DFT results

NiAl (space group R-3m), -0.8% biaxial strain in the (0001) plane
functional: PBE
volume per atom: 12.5 Å³/atom
experiment: unstrained NiAl (Pm-3m): volume = 11.96 Å³/atom (diffraction)

cubic TiMo (space group Pm-3m)
functional: PBE
D(E_F): 1.909 states/eV per atom
⟨v_F⟩: 4.093 10⁵ m/s
E − E(Cmmm): 46.48 meV atom⁻¹